Computed values

bcc molybdenum; CHGNet 0.3.0 (machine-learned potential); mean atomic volume 15.9 Å3/atom; vs experiment: volume 15.58 Å³/atom (diffraction)
SnPN$_3$ (Amm2, #38); PET-OMat-S (machine-learned potential); mean atomic volume 14.1 Å3/atom
TiSiO4 (Cmmm), -0.8% biaxial strain in the (010) plane; rigid-ion Morse (force field); mean atomic volume 9.3 Å3/atom
K$_2$GaBO$_4$ (F$\bar{4}$3m, #216); DFT-PBEsol; mean atomic volume 13.5 Å3/atom
Y2GaVO7 (Cm); DFT-PBEsol; mean atomic volume 14.3 Å3/atom
CaPbSn$_2$O$_6$ (P4mm, #99); DFT-PBEsol; mean atomic volume 13.5 Å3/atom
PtCoOSe (R3m, #160), +1.6% biaxial strain in the (0001) plane; DFT-PBEsol; mean atomic volume 13.8 Å3/atom
Bi$_2$Te (P4/nmm, #129), at 1.5 GPa; GFN1-xTB (tight binding); mean atomic volume 26.4 Å3/atom
CaCN2 (R-3m); MACE-MPA-0 (machine-learned potential); mean atomic volume 15.1 Å3/atom; vs experiment: volume 14.54 Å³/atom (diffraction)
YGa$_2$N$_3$ (Cmcm, #63); MACE-MPA-0 (machine-learned potential); mean atomic volume 11.9 Å3/atom
TaNbCN (P$\bar{6}$, #174); DFT-PBE; mean atomic volume 11.9 Å3/atom
sodium lanthanum sulfide (R$\bar{3}$m, #166); revPBE; mean atomic volume 26.9 Å3/atom
SnPbHf$_2$O$_6$ (Amm2, #38); DFT-r2SCAN; mean atomic volume 14.2 Å3/atom
tetragonal perovskite BTO, at 4 GPa; DFT-PBEsol; mean atomic volume 12.3 Å3/atom; vs experiment: BaTiO3 (P4mm) at ambient pressure: volume 12.86 Å³/atom (diffraction)
Ga$_5$AlP$_6$ (Cm, #8), -1% uniaxial strain along [010]; DFT-PBE; mean atomic volume 20.7 Å3/atom
Cr$_4$GaTlC$_2$ (P$\bar{6}$m2, #187); DFT (LDA); mean atomic volume 11.5 Å3/atom